RhIn3 (P42/mnm): calculated and measured properties

Lattice constant a. Calculations give 6.929 Å with DFT (LDA) and 7.036 Å with DFT-r2SCAN. In the lab it is 6.983 Å (single crystal, single-crystal XRD).

Lattice constant c. Calculations give 7.188 Å with DFT-r2SCAN and 7.051 Å with DFT (LDA). Experiment gives 7.111 Å (single crystal, single-crystal XRD).